Simulation summary

Compound & Symmetry & System & lab value & Method & Average volume per atom [Å^3/atom] \\
\hline
C₁₂H₈AgN₅O₃ & C2 & P = 1.5 GPa & C12H8AgN5O3 (C2) at ambient pressure: volume 11.46 Å³/atom (293 K, diffraction) & rVV10 & 10.0 \\
S$_{2}$Sn & R$\bar{3}$m, #166 & at 2 GPa & - & LDA & 20.8 \\
Si$_{2}$Zn$_{4}$Zr$_{3}$ & P$\bar{6}$2m, #189 & - & - & r2SCAN+SOC & 16.4 \\
HfPt$_{4}$Sb$_{4}$Zr$_{2}$ & I$\bar{4}$2m, #121 & - & - & PBEsol & 22.7 \\
Cu$_{2}$O$_{4}$Zn & I4$_{1}$/a, #88 & +2.4% equibiaxial strain in (001) & - & r2SCAN & 9.9 \\
C$_{3}$P$_{2}$Ta$_{5}$ & R$\bar{3}$m, #166 & [0001] axis strained uniaxially by -3% & - & PBEsol & 12.6 \\
Cs$_{3}$F$_{6}$Tl & I4/mmm, #139 & - & volume 22.22 Å³/atom (diffraction) & r2SCAN & 24.4 \\
Se & R$\bar{3}$m, #166 & - & Se (P21/c): volume 30.28 Å³/atom (diffraction) & r2SCAN+D3(BJ) & 26.1 \\